Crystal & Symmetry & System & Method & Remark & Volume [Å³/atom] & measured \\
\hline
Sn₂Cd₂AsSb₃ & C2, monoclinic & - & HSE06 hybrid DFT & - & 33.0 & - \\
CuFr₂Cl₅ & P4/mmm, tetragonal & - & DFT (PBEsol) & - & 32.6 & - \\
GaCu₃Ti₂ & R-3m, rhombohedral & - & PET-OMat-S (machine-learned potential) & - & 14.1 & - \\
BiAl₂NaO₆ & R3, rhombohedral & - & DFT-LDA & - & 10.2 & - \\
Cu₂LiAu & P4/mmm, tetragonal & - & LAK & - & 14.0 & - \\
scheelite-type calcium molybdate & I4₁/a, tetragonal & uniaxial strain ε = +1.5% along [110] & DFT (PBEsol) & - & 12.8 & unstrained CaMoO4 (I41/a): volume 12.99 Å³/atom (298 K, diffraction) \\
HfBaAs₂O₈ & C2/m, monoclinic & at a pressure of 4 GPa & SevenNet-0 (machine-learned potential) & - & 15.1 & - \\
CoCu₂SiSe₄ & Fmm2, orthorhombic & - & SevenNet-0 (machine-learned potential) & - & 21.1 & - \\
PbSn₄Si₃ & R3m, rhombohedral & - & HISS & - & 29.1 & - \\
CuPO₂ & I-42d, tetragonal & - & HSE06 hybrid DFT & doubtful: it relaxed to a cell whose proportions differ from the given one's by over 8% & 12.1 & - \\
CdSn2I6 & C2/m & -1% uniaxial strain along [100] & r2SCAN+rVV10 & - & 39.1 & - \\
IrC₂ & Immm, orthorhombic & - & MS-B86bl & - & 10.0 & - \\
PdMg₂Sr & R3m, rhombohedral & - & SevenNet-l3i5 (machine-learned potential) & - & 27.4 & - \\
rock-salt barium oxide & - & - & rigid-ion Morse (force field) & - & 20.8 & - \\
VCr2 & C2/m & - & HSE06 hybrid DFT & - & 11.7 & - \\
Au2AgSi & R-3m & - & DFT (PBEsol) & - & 16.5 & - \\